First-principles data

HISS predicts that Heusler AlCu2Ti (+0.8% biaxial strain parallel to (001)) has an electronic density of states near the Fermi level (within about 0.2 eV) of 0.316 states/eV per atom, an average Fermi velocity of 6.836 10⁵ m/s, a strain-induced change in total energy of 0.586 meV/atom and an average in-plane stress (σ_xx + σ_yy)/2 (tensile > 0) of 0.748 GPa.
r2SCAN gives Ti2ZrB6 (R-3m) (keeping the Ti2GaB6 lattice) a calculated band-gap energy of 0.00 eV.
LDA gives AuScGe (P63mc) an electronic density of states near the Fermi level (within about 0.2 eV) of 0.307 states/eV per atom.
r2SCAN gives Y3CuAl3Sn2 (P-62m) an electron-phonon resistivity at 300 K of 30.2 uOhm cm.
HSE06 gives Hg4ZnS4Se (R3m) (on the lattice of Cd4ZnS4Se) a calculated band-gap energy of 0.71 eV.
PBEsol gives MgC2 (P42/mnm) (+0.8% biaxial strain parallel to (110)) (remark: without LO-TO splitting) a highest optical phonon frequency at Γ of 1951 1/cm.
LDA gives rutile VO2 (P42/mnm) (+1% uniaxial strain along [110]) a calculated band-gap energy of 0.00 eV. In the lab, unstrained VO2 (P21/c) shows a band gap of 0.6 eV (298 K).
HSE06+D3(BJ) gives PtSnTiTe6 (P3m1) a K_0 of 53 GPa.
PBEsol gives o-HfO2 (Pca21) (ε_[100] = +1%, uniaxial) (remark: without LO-TO splitting) a highest optical phonon frequency at Γ of 724 1/cm. Experiment gives unstrained HfO2 (P21/c) a highest zone-centre phonon of 773 cm⁻¹ (Raman scattering).
HSE06 predicts that Zr2Ge (I4/mcm) has a c33 of 257.0 GPa, a c44 of 112.9 GPa, a Poisson's ratio from the Hill-averaged bulk and shear moduli of 0.200, a longitudinal acoustic velocity (polycrystalline average) of 6.053 km/s, a transverse elastic wave velocity in the polycrystal of 3.705 km/s and a Debye temperature (elastic) of 449.5 K.
HSE12 predicts that CdAg3 (Pm-3m) (keeping the Ag3In lattice) (remark: without LO-TO splitting) has a highest optical phonon frequency at Γ of 142 1/cm.
PBEsol gives ordered PbCdS1.5Se0.5 (R-3m) a volume per atom of 23.2 Å³ per atom.
PBEsol predicts that Ag3Pd (I4/mmm) (remark: without LO-TO splitting) has a highest optical phonon frequency at Γ of 194 1/cm.
HSE06 predicts that TaZnRhAl (F-43m) has an electronic density of states near the Fermi level (within about 0.2 eV) of 0.413 states/eV per atom and an average Fermi velocity of 4.853 10⁵ m/s.
PBEsol gives Ni3Zn (P4/mmm) a magnetization M of 0.25 Bohr magnetons per atom.
SevenNet-l3i5 (machine-learned potential) predicts that K4Pd2SO5 (Cm) (remark: doubtful: the cell and its end members may not have kept one structure) has a ΔE_mix vs. C2/m K2PdO3 and C2/m K2PdS3 of 48.54 meV/atom.
optPBE-vdW gives Ga6InSb7 (R3m) (remark: doubtful: it includes the strain energy of another functional's geometry) an enthalpy of formation of -0.13 eV atom⁻¹.
HSE06 gives AuNi2Pt3 (P4/mmm) (remark: doubtful) a volume per atom of 14.5 Å³ per atom.
PBEsol predicts that VTaC2 (Pmmn) has an electronic density of states near the Fermi level (within about 0.2 eV) of 0.454 states/eV per atom, an isotropic shear modulus μ (Hill approximation) of 214.9 GPa, an isotropic Young's modulus in the Voigt–Reuss–Hill (VRH) scheme of 528.5 GPa, a Poisson's ratio from the Hill-averaged bulk and shear moduli of 0.229, a longitudinal acoustic velocity (polycrystalline average) of 7.567 km/s and a transverse elastic wave velocity in the polycrystal of 4.484 km/s.
r²SCAN+D3(BJ) predicts that PtSrTeO6 (P312) (-4.5% biaxial strain parallel to (0001)) has a calculated smallest valence-to-conduction band gap at the same k-point of 3.345 eV.
HSE06 predicts that NiCoIn2Sb2 (R3m) has an electronic density of states near the Fermi level (within about 0.2 eV) of 0.225 states/eV per atom.
PBEsol predicts that InAg5 (R32) has a K_0 of 110 GPa.
rev-vdW-DF2 predicts that HfS2 (R-3m) (+1% strain along the [0001] axis, no transverse cell relaxation) has a strain-induced change in total energy of 0.118 meV/atom and a uniaxial stress (+ tensile, − compressive) of 0.320 GPa.
r2SCAN predicts that PbGe2Si5 (Pmm2) (remark: doubtful: the gap is so narrow that the bands may be crossed or inverted) has a calculated smallest valence-to-conduction band gap at the same k-point of 0.351 eV.